Simulation summary

Calculations on BaGaF5 (space group P2_12_12_1) with r²SCAN+U ΔSCF, scaled to measurement yield an est. first 4f-to-5d transition energy of Ce(III) in absorption of 4.93 eV. Calculations on the (001) face of Ti3B4 (space group Immm) with RPBE (remark: on (001), next to B and Ti) yield a dissociation barrier of adsorbed N2 (RPBE) of 0.26 eV and an E_ads(dissociated N2, adjacent fragments, RPBE) of -4.46 eV. With r²SCAN+rVV10, we obtain for Zr3Te2S4 (space group P-3m1) a mean atomic volume of 25.2 Å^3/atom. With r2SCAN meta-GGA, we obtain for Rb2ZnAlF7 (space group Imma) a total magnetic moment per atom of 0.00 μ_B/atom. Calculations on protoenstatite (MgSiO3) with r2SCAN meta-GGA yield an optical dielectric constant calculated with r2SCAN of 2.68. When MgSiO3 (Pbca) is measured, the electronic permittivity is 2.66 (along c, 60 K, polarised infrared reflectance). With r²SCANh, we obtain for ZnV3O7 (space group Pnma) (remark: the magnetic order is undecided) a maximum on-site magnetic moment of 0.72 Bohr magnetons, a μ_0M_s of 0.26 T and a magnetic energy difference ΔE = E_other − E_FM (lowest-energy other order) of 1 meV per magnetic atom. Calculations on the (10-3) face of ordered Zr0.5Ti0.5S3 (space group Pm) with r²SCAN+rVV10 yield a γ_surf of 0.35 J/m². With DFT-LDA, we obtain for HfTa3C2 (space group P-3m1) a theoretical density of 14.93 g/cm3, a formation energy ΔE_cp relative to the most competing phases of 40 meV per atom and a density of states at the Fermi energy of 0.52 per eV per atom. Calculations on La6MoO12 (space group R-3) with HSE06 hybrid DFT yield a total magnetic moment per atom of 0.00 μ_B/atom. Calculations on Sr5Si2N6 (space group C2/c) with r2SCAN meta-GGA yield an E_f of -1.20 eV atom⁻¹. With r²SCAN+rVV10, we obtain for the (112) face of LaSb (space group P4/mmm) a γ_surf of 0.76 J/m². With r2SCAN meta-GGA, we obtain for the (111) face of Hf8C3N2 (space group C2/m) a vacuum work function of 3.43 eV. Calculations on the (010) face of MnRhBi2Sb (space group Cmmm) with r²SCAN+rVV10 yield a vacuum work function of 4.28 eV. With r²SCANh, we obtain for NaLaOsH6 (space group F-43m) a calculated band gap of 3.60 eV. Calculations on NbSi (space group Cmcm) with r²SCAN+rVV10 yield a modulus of rigidity of 109 GPa and a Young's modulus (Y) of 276 GPa. With r²SCAN+rVV10, we obtain for ScGe3 (space group Cmcm) a total magnetic moment per atom of 0.00 μ_B/atom. Calculations on CaSbS2Br (space group C2/m) with r²SCAN+U, scaled to measurement yield a r²SCAN+U emission energy E_em of Mn²⁺ of 1.87 eV. With r2SCAN meta-GGA, we obtain for pyrite-type ZnSe2 (space group Pa-3) a compression modulus of 66 GPa. Calculations on double perovskite Sr2NiUO6 with r²SCAN+U yield a theoretical density of 6.92 g/cm3 and a formation energy ΔE_cp relative to the most competing phases of 21 meV per atom. With r2SCAN meta-GGA, we obtain for the (11-20) face of Ba3MgTa2O9 (space group P6_3/mmc) an ionization potential (IP) of 5.93 eV. With RPBE, we obtain for the (010) face of Mn5Co6Al (space group Cmmm) an E_ad of O using RPBE of -0.91 eV, an E_ad of N using RPBE of -1.10 eV and a RPBE adsorption energy difference E_ads(N) − E_ads(O) of -0.19 eV. Calculations on Co8Pt (space group I4/mmm) with r²SCAN+rVV10 yield a theoretical density of 10.86 g/cm3, a formation energy ΔE_cp relative to the most competing phases of 35 meV per atom, a cohesive energy of the solid of 5.13 eV atom⁻¹ and a density of states at the Fermi energy of 0.72 per eV per atom. Calculations on a dilute Rh solute in Ta4CN (space group C2/m) with r2SCAN meta-GGA yield an enthalpy of solution of Rh of 0.99 eV, an E_sol(Rh) at the solubility limit of 1.73 eV and a Rh-induced volume change per dopant atom of -0.3 Å3. With r²SCAN+U, we obtain for Sr16Mn7RhMo8O48 (space group P1) (remark: the magnetic order is undecided) a total magnetic moment per atom of 0.00 μ_B/atom.